DFT results

[DFT-HSE06] YAu [Cmcm]: volume = 24.0 Å³/atom; vs measured: YAu (Pm-3m): volume = 22.54 Å³/atom (diffraction)
[DFT-HSE06] NiAsTe [Pmn21]: volume = 19.1 Å³/atom
[rev-vdW-DF2] Zr2WTa3 [No. 166]: volume = 19.6 Å³/atom
[DFT-PBEsol] Hg5SSeTe3 [No. 160], under uniaxial strain of -1% in the [0001] direction: volume = 31.3 Å³/atom
[DFT-HSE06] In3AlPNSb2 [Pm]: volume = 24.8 Å³/atom
[DFT-r2SCAN] InGaBi2 [No. 122]: volume = 35.2 Å³/atom
[r2SCAN+D3(BJ)-ATM] Y3Zn2CdIn6 [No. 12], under uniaxial strain of +2% in the [010] direction: volume = 22.8 Å³/atom
[SCAN+rVV10] Mg4ScAg [P4/mmm]: volume = 20.8 Å³/atom
[PET-MAD-S 1.6 (machine-learned potential)] NbMo4 [No. 2]: volume = 16.2 Å³/atom
[DFT-HSE06] TiGaB [No. 187], biaxially strained by -1% in the (0001) plane: volume = 11.9 Å³/atom
[DFT-r2SCAN] Mg3ZnSi2 [No. 224]: volume = 20.1 Å³/atom
[rVV10] ZrTi3Te8 [No. 166]: volume = 29.7 Å³/atom